Formula  Symmetry  Case  experimental value  Functional  V/N [Å³/atom]
1T-lithium titanium disulfide  P3̄m1  -  volume 16.03 Å³/atom (diffraction)  MACE-MPA-0 (machine-learned potential)  16.0
Ta₂Nb₂Mo₂C₃  C2/m  -3% isotropic strain within the (001) plane  -  DFT (PBEsol)  12.6
LaIr₃Ge₂  P6/mmm  uniaxial strain ε = -1.5% along [11̄00]  -  MACE-MPA-0 (machine-learned potential)  17.8
Ni2InVO6  R3  -  -  PBE+U  10.9
Mg₆ZnS₇  R3̄m  -  -  PW91  18.0
Ba₂BiTaO₆  Pmm2  -  -  MACE-MPA-0 (machine-learned potential)  18.5
SnGeSi  P3m1  -3% uniaxial strain along [11-20]  -  r2SCAN meta-GGA  25.3
NbAl2  Fm-3m  -  -  SevenNet-l3i5 (machine-learned potential)  20.9
potassium bismuthate  R3̄c  -  -  PBE+D3(BJ)  15.4
GaBP₂  P4̄m2  -  -  DFT (PBEsol)  15.5
Chevrel-phase BaMo₆S₈  -  -1% isotropic strain within the (0001) plane  unstrained BaMo6S8 (R-3): volume 19.54 Å³/atom (177 K, diffraction)  DFT (PBEsol)  18.5
Hf₃SnO₈  Pmm2  -  -  MACE-MPA-0+D3(BJ) (machine-learned potential)  11.2
cesium silver bismuth iodide  P4/mmm  -  -  DFT (PBEsol)  43.4
GaAl₅As₆  P3m1  -  -  GFN1-xTB (tight binding)  22.0
α-AuO₂F₆  -  under 4.5 GPa  AuO2F6 (P-1) at ambient pressure: volume 13.06 Å³/atom (diffraction)  vdW-DF-C09  11.1
Ta2MoS8  Cmmm  -  -  DFT (PBE)  25.6